Computed values

| crystal | space group | system | measured | theory | remark | maximum local spin moment [μ_B] |
|---|---|---|---|---|---|---|
| CaMnO3 | Pnma | - | ordered moment = 2.6 μB (for Mn) | DFT (PBE) | not the ground state | 2.441 |
| NaCrO2 (sodium chromite) | C2/m, monoclinic | - | - | DFT (PBEsol) | - | 2.312 |
| MnNiCl2I2 | Cm | sheet, 2 layers | - | DFT-LDA | - | 4.456 |
| Li3Cl2Br | P3m1, trigonal | selenium dopant on a bromine site (Se(Br)) (site 1 of 2), 12.5% Se doping | - | DFT (PBE) | - | 0.337 |
| VSeO4 | P2_1/c, monoclinic | - | - | r2SCAN+D3(BJ) | - | 0.701 |
| FeNiSb | R3m, rhombohedral | - | - | DFT (PBEsol) | - | 2.917 |
| FeTaO4 | P21/c | (001) surface, 10.2 Å film | - | DFT (r2SCAN) | not the ground state | 4.151 |
| corundum vanadium sesquioxide | R-3c, rhombohedral | - | ordered moment = 1.2 μB (for V) | DFT-LDA | - | 1.068 |
| wurtzite lithium bromide | - | neutral lithium vacancy (V(Li)), supercell of 36 atoms | - | DFT (r2SCAN) | - | 0.146 |
| O3-potassium chromium disulfide | - | (11-20) surface, t_film = 5.4 Å | - | DFT (PBEsol) | - | 2.757 |
| VF4 (vanadium tetrafluoride) | P2_1/c, monoclinic | - | - | r2SCAN+D3(BJ) | - | 1.009 |
| RuZrBa2O6 | P4/mmm, tetragonal | cesium dopant on a barium site (Cs(Ba)), 1-in-8 replacement | - | HSEsol | - | 1.283 |
| GaBSb2 | P-4m2, tetragonal | neutral interstitial boron (B(i)), supercell of 64 atoms | - | HSE03 | - | 0.133 |
| MnMoO4 | P2/c | - | - | DFT (PBE) | not the ground state | 2.725 |
| CrSBr (chromium sulfide bromide) | Pmmn, orthorhombic | ultrathin sheet, 2 layers thick | - | HSE03 | - | 3.043 |
| hcp gadolinium | - | (0001) surface, t_film = 8.5 Å | - | DFT (PBE) | - | 7.271 |
| NiGa2S4 (nickel gallium sulfide) | P-3m1, trigonal | ultrathin sheet, 1L nanosheet | - | PBE+D3(BJ) | not the ground state | 1.277 |
| zinc blende boron arsenide | - | neutral arsenic vacancy (V(As)), supercell of 54 atoms | - | DFT (PBE) | - | 0.091 |
| Ni2GeO4 | Fd-3m | - | ordered moment = 2.2 μB (spinel, for Ni, neutron diffraction) | hybrid DFT (HSE06) | doubtful | 1.704 |
| LaFe4Sb12 | Im-3 | - | - | DFT (PBEsol) | - | 0.243 |
| P2-sodium cobalt oxide | P6_3/mmc, hexagonal | zinc dopant on a cobalt site (Zn(Co)), 1-in-8 replacement | - | AM05 | - | 0.244 |
| CuNa2F4 | P2_1/c, monoclinic | - | - | DFT (PBEsol) | - | 0.694 |
| HfTiO4 (hafnium titanate) | Cm, monoclinic | neutral hafnium vacancy (V(Hf)) (site 2 of 2), supercell of 36 atoms | - | DFT (PBE) | - | 0.573 |
| HgMn2S3 | Imm2, orthorhombic | (100) surface, t_film = 6.1 Å | - | revPBE | - | 4.554 |
| rhombohedral chromium(III) chloride | R-3, rhombohedral | ultrathin sheet, 2 layers thick | - | PBE+D2 | - | 2.660 |
| CoMnF4 | - | (100)-oriented film, ~10 Å slab cut parallel to the {110} planes of the tetragonal parent structure | - | DFT (PBEsol) | not the ground state | 4.151 |
| beta-titanium trichloride | P6_3/mcm, hexagonal | - | - | r2SCAN+rVV10 | - | 0.097 |
| BaCo2As2O8 | R-3 | - | ordered moment = 2.5 μB (single crystal, for Co, 1.8 K, VSM) | DFT (PBE) | - | 2.575 |
| ZnMnSe2 | P3m1, trigonal | (11-20) surface, t_film = 8.1 Å | - | DFT (PBE) | - | 4.290 |
| CrTaO4 (chromium tantalate) | I4_1md, tetragonal | - | - | HSE03 | - | 2.882 |
| magnesiochromite (magnesium chromite) | - | - | ordered moment = 2.2 μB (spinel, for Cr) | DFT (r2SCAN) | not the ground state | 2.897 |
| InGdN2 | R-3m, rhombohedral | (11-20) surface, t_film = 3.5 Å | - | HSE06+D3(BJ) | - | 6.868 |